Calculated properties

Formula  Symmetry  experimental value  Functional  Result
NiHgK2F6  No. 225  -  r²SCAN  ΔH_f -2.38 eV per atom
hafnium tungstate  No. 5  -  r²SCANh  volume per atom 12.1 A^3/atom
Mn2NaF7  No. 15  -  GGA-PBE  largest local moment 3.31 μB; saturation magnetization 0.61 T; magnitude of the spin polarisation of the Fermi-level density of states 100 %; energy advantage of parallel spin alignment over the best alternative arrangement 13 meV per magnetic atom
PrCsSe2  No. 166  -  GGA-PBE  ρ_calc 5.00 g/cc; E_hull (compound itself excluded from the hull) -93 meV atom⁻¹
OsScSr2O6  No. 12  OsScSr2O6 (P21/c): ordered moment 1.6 μB (powder, for Os, neutron diffraction)  HSE  largest local moment 1.40 μB; saturation magnetization 0.00 T; energy advantage of parallel spin alignment over the best alternative arrangement -54 meV per magnetic atom
Mo2CsF7  No. 125  -  r²SCAN  ρ_calc 4.38 g/cc; E_hull (compound itself excluded from the hull) 5 meV atom⁻¹; cohesive energy of the solid 4.53 eV per atom
europium(II) sulfate  No. 88  -  r²SCAN+rVV10  volume per atom 12.5 A^3/atom
LiBa5Nb4O15  R-3m  -  r²SCAN  ρ_calc 6.23 g/cc; E_hull (compound itself excluded from the hull) 2 meV atom⁻¹; cohesive energy of the solid 6.34 eV per atom; electronic density of states at the Fermi level N(E_F) 0.11 per eV per atom
RbTl2Al2F9  P4bm  -  r²SCAN  ρ_calc 5.82 g/cc; E_hull (compound itself excluded from the hull) 43 meV atom⁻¹; cohesive energy of the solid 4.63 eV per atom
BaPd2Zn3  P6/mmm  -  r²SCAN  calculated band-gap energy 0.00 eV
Cu3Mn2O4F2  P-1  -  r²SCAN+rVV10  volume per atom 11.1 A^3/atom
VTi2GeB4  No. 156  -  r²SCAN  bulk modulus K 217 GPa
BiCaF7  No. 63  -  r²SCAN  volume per atom 18.3 A^3/atom
LiMgMoF6  Cm  -  r²SCAN+U  volume per atom 11.4 A^3/atom
FeCs2F4  No. 139  -  r²SCAN+U  volume per atom 19.4 A^3/atom
PtMnF6  No. 148  density 5.64 g/cm³ (LiSbF6 type, powder)  r²SCAN+U  ρ_calc 5.71 g/cc